Simulation summary

In experiments on unstrained TaC (Fm-3m), the volume is 11.04 Å³/atom (diffraction).
Q: What does PBEsol give for rock-salt tantalum carbide (under biaxial strain of -1.5% in the (110) plane)?
A: The V/N is 10.7 Å3/atom.

Task: estimate the PBEsol result for monoclinic Ac4Se3STe2 (Cm).
Answer: V/N 33.8 Å3/atom

Q: What does MACE-MPA-0 (machine-learned potential) give for orthorhombic Ba2CaZnO4 (Cmmm)?
A: The V/N is 18.4 Å3/atom.

Task: estimate the SevenNet-l3i5+D3(BJ) (machine-learned potential) result for monoclinic AgAuS (P2_1/m) (under biaxial strain of -1% in the (100) plane).
Answer: V/N 22.1 Å3/atom

Task: estimate the PBEsol result for rhombohedral HgRhF6 (R-3).
Answer: V/N 14.0 Å3/atom

Task: estimate the HSE06 result for cubic Mn3Ir (Pm-3n) (remark: not the ground state).
Answer: V/N 16.4 Å3/atom

Task: estimate the BEEF-vdW result for orthorhombic Hf2Al (Amm2).
Answer: V/N 20.4 Å3/atom

Task: estimate the optB88-vdW result for cubic Na2PbZnF6 (Fm-3m).
Answer: V/N 17.2 Å3/atom

Task: estimate the PBEsol result for rhombohedral Cu3SbTe3S (R3m).
Answer: V/N 25.0 Å3/atom

Task: estimate the Stillinger-Weber (force field) result for Cd3Zn3S4Te2 (P3m1).
Answer: V/N 25.1 Å3/atom

Q: What does r2SCAN give for cubic Sr6ZrO8 (Fm-3m) (at a pressure of 4 GPa)?
A: The V/N is 16.8 Å3/atom.

Q: What does WC give for cubic HfAuCuIn (F-43m)?
A: The V/N is 17.5 Å3/atom.

Q: What does r2SCAN give for rhombohedral InSbO3 (R3m)?
A: The V/N is 15.8 Å3/atom.

When unstrained Au (Fm-3m) is measured, the volume is 16.96 Å³/atom (diffraction).
Task: estimate the MACE-MPA-0 (machine-learned potential) result for fcc gold (under uniaxial strain of +3% in the [110] direction).
Answer: V/N 18.1 Å3/atom

Task: estimate the r²SCAN-L result for tetragonal Cu2NiCo (P4/mmm).
Answer: V/N 11.4 Å3/atom

Task: estimate the vdW-DF2 result for NbPt4 (I4/m).
Answer: V/N 17.4 Å3/atom